Calculated properties

AuPdCuSn [I-4m2] / DFT-LDA / volume per atom: 15.6 Å³/atom
In$_5$Al$_2$P$_4$As$_3$ [R3m, no. 160], (0001) plane strained biaxially by +0.8% / PET-OMAD-S+D3(BJ) (machine-learned potential) / volume per atom: 24.6 Å³/atom
nickel palladium oxide Ni$_3$PdO$_4$ [Fmmm, no. 69] / PET-OMAD-S (machine-learned potential) / volume per atom: 10.2 Å³/atom
ordered W$_{0.25}$Mo$_{0.75}$Se$_2$ [P$\bar{6}$m2, no. 187], -1.5% [11$\bar{2}$0] uniaxial strain / PET-OMAD-S+D3(BJ) (machine-learned potential) / volume per atom: 18.6 Å³/atom
magnesium cadmium selenide MgCd$_2$Se$_3$ [Cmc2$_1$, no. 36], (001) plane strained biaxially by -2% / r²SCAN / volume per atom: 27.3 Å³/atom
carbon bisulfide (CS$_2$) [Pa$\bar{3}$, no. 205] / r2SCAN+D3(BJ) / volume per atom: 26.5 Å³/atom
lanthanum titanium niobium germanide La$_2$TiNbGe$_2$ [P$\bar{4}$m2, no. 115], (001) plane strained biaxially by +2% / r²SCAN / volume per atom: 24.0 Å³/atom
Zn$_2$TiSe$_2$S$_2$ [Fmm2, no. 42] / HSE / volume per atom: 23.9 Å³/atom
ZrTa$_3$Si$_4$Te$_4$ [I4mm, no. 107] / r2SCAN+D3(BJ) / volume per atom: 21.2 Å³/atom
pyrite-type magnesium dioxide, (001) plane strained biaxially by -1.5% / GAM / volume per atom: 9.6 Å³/atom
GaAl$_2$PAs$_2$ [Imm2, no. 44] / PET-OMAD-S (machine-learned potential) / volume per atom: 22.0 Å³/atom
CsCl-type InLa [Pm-3m] / r2SCAN+D3(BJ) / volume per atom: 30.4 Å³/atom
HfAsBi [P4/nmm, no. 129] / TM / volume per atom: 23.1 Å³/atom
Na3GaP2O8 [C2/m] / MACE-MPA-0 (machine-learned potential) / volume per atom: 11.6 Å³/atom; vs measured: Na3GaP2O8 (P-1): volume = 12.20 Å³/atom (293 K, diffraction)
K$_2$AuBr$_2$Cl$_2$ [Cmmm, no. 65] / MACE-MPA-0 (machine-learned potential) / volume per atom: 33.9 Å³/atom
ordered Sr$_{0.5}$Ca$_{0.5}$I$_2$ [Cmmm, no. 65] / GGA-PBEsol / volume per atom: 44.1 Å³/atom